Calculated properties

compound	space group	case	method	average volume per atom [Å³/atom]	experiment
BaCa3S4	Cmmm	-	BLYP	27.1	-
O2S	P4_2/mnm, No. 136	-	vdW-DF3-opt2	10.4	O2S (Aea2): volume 18.45 Å³/atom (143 K, diffraction)
lead aluminum tantalum oxide (Pb2AlTaO6)	P4/mmm, No. 123	P4/mmm atomic arrangement with 67% mixed pairs	DFT-PBEsol	12.1	-
CdSc2O4	Fd-3m	at 4 GPa	DFT-HSE06	12.8	-